rev-vdW-DF2 predicts that Mo3S2Te6W in Imm2 (biaxial ε∥ = +1%, (010) plane) has a theoretical band gap of 0.5 eV.
HSE06 gives Cl6Na2Pu in C2/m a theoretical band gap of 2.8 eV.
HSE06 gives wurtzite-derived Mg2N3P (-1.2% [010] uniaxial strain) a theoretical band gap of 5.2 eV. Experimentally, unstrained Mg2N3P (Cmc21) has a band gap of 5.0 eV (powder, diffuse reflectance).
OFR2 predicts that C4TiZr4 in I4/m has a theoretical band gap of 0.0 eV.
HSE06 gives Al3NiPtRh in P4mm a theoretical band gap of 0.0 eV.
HSE06 gives Au2HgSeSiTe3 in P1 a theoretical band gap of 0.6 eV.
LAK predicts that AlNiZn2 in P63/mmc has a theoretical band gap of 0.0 eV.
HSE06 gives Li10SiP2Se12 in P42mc (-1% uniaxial strain along [100]) a theoretical band gap of 2.4 eV.
HSE06 predicts that As2Ru2SeTe in P-1 (under 4 GPa) has a theoretical band gap of 1.6 eV.
HSE06 gives Ni7W in Fm-3m (+2.4% [111] uniaxial strain, lateral dimensions fixed) a theoretical band gap of 0.0 eV.
PBEsol predicts that Hf9Ni11 in I4/m has a theoretical band gap of 0.0 eV.
HSE06 predicts that CaHfSiO5 in C2/c has a theoretical band gap of 6.7 eV.